Q: What does PET-OMAD-S (machine-learned potential) give for ordered In$_{0.5}$Ga$_{1.5}$NAs (Cmm2, #35)?
A: The softest optical mode frequency at q = 0 (negative if unstable) is 84.27 cm^-1.

Q: What does r²SCAN give for alpha-Zn3P2 (P42/nmc) (-2.4% uniaxial strain along [001])?
A: The mean strain normal to the load axis is 0.789 %.

Q: What does GGA-PBEsol give for chalcopyrite cadmium germanium diarsenide (-0.75% biaxial strain parallel to (110))?
A: The E$_{strain}$ is 1.069 meV per atom and the average in-plane stress (σ$_{xx}$ + σ$_{yy}$)/2 (tensile > 0) is -0.863 GPa.

Task: estimate the r²SCAN result for Sn$_7$S$_5$Se$_2$ (R$\bar{3}$m, #166).
Answer: calculated band gap 0.00 eV

Q: What does AM05 give for Au$_5$Ag (P$\bar{6}$2m, #189)?
A: The formation energy from the elements is -0.02 eV per atom.

Experimentally, MoS2 (P63/mmc) has a bulk modulus of 53.4 GPa.
Task: estimate the rVV10 result for MoS2 (C2/m).
Answer: compression modulus 58 GPa

Q: What does GGA-PBEsol give for V2CrN (P63/mmc)?
A: The near-Fermi-level density of states (DOS, window half-width ≈ 0.2 eV) is 1.063 states/eV per atom.

Task: estimate the TASK result for CaMg$_2$S$_3$ (C2/m, #12).
Answer: directionally averaged hole effective mass (harmonic mean) 0.610 m_0

Q: What does r²SCAN give for Rb3BiAs6Se12 (P-3)?
A: The m$_e$* is 0.37 m_0.

Q: What does GGA-PBEsol give for TiTa$_2$Fe$_3$ (P4/mmm, #123)?
A: The cell length a is 2.991 Å, the c-axis length is 8.986 Å, the theoretical density is 11.93 g/cm3 and the ⟨d$_{NN}$⟩ is 2.584 Å.

Q: What does rVV10 give for C$_{11}$H$_{13}$ClN$_2$O (P$\bar{1}$, #2) (ε_[100] = +1%, uniaxial) (remark: doubtful)?
A: The directionally averaged hole effective mass (harmonic mean) is 3.912 m_0.

Q: What does GGA-PBEsol give for BaTi$_2$PbO$_6$ (P4/mmm, #123)?
A: The formation energy from the elements is -2.83 eV per atom.

Q: What does r²SCAN give for WFe$_2$Ni (P4/mmm, #123) (+1.6% biaxial strain parallel to (001))?
A: The magnetic moment per atom is 0.51 μB per atom.

Task: estimate the HSE06+D3 result for C$_8$H$_6$S$_2$ (P2$_1$/c, #14).
Answer: calculated band gap 3.49 eV

Q: What does GGA-PBEsol give for Mo$_2$Ni (I4/mcm, #140)?
A: The volume per atom is 13.7 Å³/atom.

Q: What does HSE give for ordered RbTa$_{0.5}$Nb$_{0.5}$O$_3$ (Imm2, #44) (+3.38% [010]/[100] shear strain) (remark: doubtful)?
A: The directionally averaged hole effective mass (harmonic mean) is 1.598 m_0.

Task: estimate the optB88-vdW result for Ga$_2$Al$_2$N$_3$P (Cm, #8) (ε_[001] = +1%, uniaxial).
Answer: calculated band gap 0.00 eV

Task: estimate the GGA-PBEsol result for Ba2Cu2Cd2O5 (C2/m).
Answer: m$_e$* 0.55 m_0

Task: estimate the WC result for CaNi$_2$Sb$_2$ (C2/m, #12) (remark: doubtful: it includes the strain energy of another functional's geometry).
Answer: structural energy difference relative to the I4/mmm form -17.52 meV per atom

Q: What does SevenNet-0 (machine-learned potential) give for InRhCo$_2$C (P4/mmm, #123)?
A: The compression modulus is 218 GPa.

Task: estimate the GGA-PBEsol result for Ti$_5$Mo$_4$Al (P4/mmm, #123).
Answer: near-Fermi-level density of states (DOS, window half-width ≈ 0.2 eV) 1.335 states/eV per atom

In the lab, AgAlTe2 (I-42d) at ambient pressure shows a volume of 29.31 Å³/atom (diffraction).
Q: What does r²SCAN give for silver aluminum ditelluride (I$\bar{4}$2d, #122) (external pressure of 4.5 GPa)?
A: The volume per atom is 28.4 Å³/atom.

Q: What does r²SCAN give for Y$_2$ZnIn (P4/mmm, #123)?
A: The volume per atom is 24.5 Å³/atom.

Task: estimate the r2SCAN+SOC result for Nb7Mo (P4/mmm).
Answer: near-Fermi-level density of states (DOS, window half-width ≈ 0.2 eV) 1.263 states/eV per atom